crystal	space group	system	theory	remark	result	measured
zincblende BP	-	-	r2SCAN	-	K_0 169 GPa	bulk modulus 172 GPa
Li2FeSiO4	Pmn21	-	r²SCAN+U	-	net magnetic moment μ 0.0 μ_B/atom	-
tetragonal NiTaO4	I41md	-	r²SCAN+U	-	K_0 190 GPa	-
BaV2O6	C222	-	r2SCAN	-	enthalpy of formation -2.8 eV atom⁻¹	formation enthalpy -2280 kJ/mol (298 K, thermochemical tables)
orthorhombic YCoNi	Imma	(013)-oriented surface	r2SCAN	-	workfunction 3.5 eV	-
AgCdInS3	Cm	-	r²SCAN+rVV10	-	atomic volume 25 Å³/atom	-
cubic Ti6PdIn	Pm-3	(110)-oriented surface	r2SCAN	-	workfunction 3.3 eV	-
double perovskite LiLa2MoO6	-	-	HSE06	-	net magnetic moment μ 0.1 μ_B/atom	-
monoclinic HfTaBeSi	P21/m	-	r2SCAN	-	elastic shear modulus 128 GPa; tensile modulus 309 GPa	-
Cs2ZrSe3	Cmcm	-	r²SCAN+rVV10	-	enthalpy of formation -1.6 eV atom⁻¹	-
2H Cu3Al martensite	-	(001)-oriented surface	r2SCAN	-	workfunction 4.8 eV	-
SnTe	Pnma	-	the RPA on formation and cohesion (on r²SCAN's orbitals)	from white Sn	compound formation energy from RPA total energies -0.312 eV atom⁻¹	SnTe (Fm-3m): formation enthalpy -59.4 kJ/mol
tetragonal Mn7GaN2	P4/mmm	-	r2SCAN	-	atomic volume 12 Å³/atom	-
rhombohedral RbK2Au3P2	R-3m	-	AFQMC on cohesion (with the RPA's size correction)	-	auxiliary-field QMC cohesive energy E_coh 3.006 eV atom⁻¹; ratio of the correlation contribution to the total cohesive energy 56 %	-
In2GeSe	P-4m2	-	r2SCAN	-	enthalpy of formation -0.3 eV atom⁻¹	-
BaCrF5	P212121	-	r²SCAN+U	-	elastic shear modulus 26 GPa; tensile modulus 67 GPa	-
orthorhombic CaPtGe2	Immm	(105)-oriented surface	r2SCAN	-	surface energy 0.9 J m-2	-
tetragonal CdAl4P4Se	I-4	-	AFQMC on cohesion (with the RPA's size correction)	-	auxiliary-field QMC cohesive energy E_coh 3.916 eV atom⁻¹; ratio of the correlation contribution to the total cohesive energy 40 %	-
hexagonal Gd2Fe2Br	P63/mmc	-	r2SCAN	the magnetic order is undecided	largest atomic magnetic moment 7.29 μB; volume magnetization μ_0M 1.30 T; abs(P(E_F)) 17 %; E(lowest non-FM order) − E(FM) -135 meV per magnetic atom	-
tetragonal NaI3O8	P-4	-	r2SCAN	-	net magnetic moment μ 0.0 μ_B/atom	-
ilmenite CoTiO3	-	(0001)-oriented surface	r2SCAN	-	VBM depth below vacuum 4.5 eV	-
orthorhombic Ba3SrO4	Amm2	-	r2SCAN	-	atomic volume 20 Å³/atom	-
monoclinic K2Mo3O10	C2/c	-	r²SCAN+U	-	atomic volume 16 Å³/atom	volume 16.02 Å³/atom (diffraction)
orthorhombic Hf4GaN2	Cmcm	-	r2SCAN	-	net magnetic moment μ 0.0 μ_B/atom	-